Computed values

Compound	Space group	Case	Method	Remark	Result	measured
SiGe5N8	Pm	-	SCAN	-	V/N 12.2 Å³ per atom	-
pyrite FeS2	Pa-3	-	PET-OMat-S (machine-learned potential)	-	lowest ω$_{opt}$(Γ) (< 0 if imaginary) 195.1 cm^-1	-
LaAlO3	I4/mcm	at 9 GPa	SevenNet-l3i5 (machine-learned potential)	-	V/N 10.7 Å³ per atom	LaAlO3 (Pm-3m) at ambient pressure: volume 11.08 Å³/atom (diffraction)
LiInS2	R3m	-	HSE06@PBE	-	computed smallest valence-to-conduction band gap at the same k-point 1.627 eV	LiInS2 (Pna21): band gap 3.57 eV (298 K)
Nb	Im-3m	-	r²SCAN	-	V/N 18.0 Å³ per atom	volume 18.07 Å³/atom (diffraction)
Ag2In2GeS6	Cc	-	RPBE	-	computed smallest valence-to-conduction band gap at the same k-point 0.993 eV	band gap 2.3 eV (monoclinic)
zircon ThGeO$_4$	-	-3% uniaxial strain parallel to [100]	SevenNet-0 (machine-learned potential)	-	E(ε) − E(0) 9.614 meV atom⁻¹; applied uniaxial stress (σ > 0 for tension) -7.083 GPa	-
ordered Zr$_{0.75}$Ti$_{0.25}$O$_2$	Amm2	-	PW91	doubtful: it includes the strain energy of another functional's geometry	formation energy per atom -3.49 eV atom⁻¹	-
Fe$_2$HfTiO$_6$	R3	at 4.5 GPa	LDA	-	volume strain ε$_V$ -5.705 %	-
NbWO4	Cmmm	+2.4% biaxial strain in the (001) plane	PBEsol	-	DOS near E$_F$ (about ±0.2 eV) 0.494 states/eV per atom; E(ε) − E(0) 21.72 meV atom⁻¹; average in-plane stress (tensile positive) 12.85 GPa	-
scacchite (MnCl$_2$)	-	-	rVV10	not the ground state	c$_{44}$ 6.23 GPa; largest local spin magnetic moment μ$_{spin}$ 4.374 μB; VRH Poisson's ratio 0.301	-
CuBiS$_2$	Pnma	-	PBE	-	cell parameter a 6.284 angstrom; b lattice parameter 3.949 angstrom; c-axis lattice parameter 14.43 angstrom; calculated density 6.243 g cm⁻³; average nearest-neighbor distance 2.386 angstrom; shortest S nearest-neighbour distance 2.294 angstrom	a = 6.141, b = 3.919, c = 14.524 Å (powder X-ray diffraction with Si standard, on the paper's own axes), density 6.38 g/cm³ (emplectite, 298 K)